Calculated properties

Calculations on chiolite (Na5Al3F14) with MS2 yield a ΔEf of -3.24 eV per atom. Measurements on it find a formation enthalpy of -7581.4 kJ/mol (chiolite, single crystal, 298.15 K, solid-electrolyte emf). With vdW-DF-cx, we obtain for LaV2Al20 (Fd-3m) a ΔEf of -0.22 eV per atom. Calculations on europium(II) fluoride (EuF2) (Fm-3m) with PBE yield a ΔEf of -3.76 eV per atom. Measurements on it find a formation enthalpy of -1188 kJ/mol, or -4.105 eV/atom (298 K, Knudsen effusion with gas dissociation energy). Calculations on CaMg2 (P63/mmc) with PBE yield a ΔEf of -0.12 eV per atom. As measured, it has a formation enthalpy of -39.7 kJ/mol, or -0.137 eV/atom (C14). With r2SCAN, we obtain for Ag7AsS6 (P213) a ΔEf of -0.15 eV per atom. As measured, it has a formation enthalpy of -201 kJ/mol (by electromotive force measurements). Calculations on TlPbI3 (Cmcm) with rev-vdW-DF2 yield a ΔEf of -0.64 eV per atom. With r2SCAN, we obtain for Cs2ZnGe3S8 (P21/c) (remark: it relaxed far from the starting structure) a ΔEf of -0.86 eV per atom. Calculations on niter (potassium nitrate) with LDA yield a ΔEf of -1.34 eV per atom. Experimentally, it has a formation enthalpy of -492.8 kJ/mol (orthorhombic, 298 K).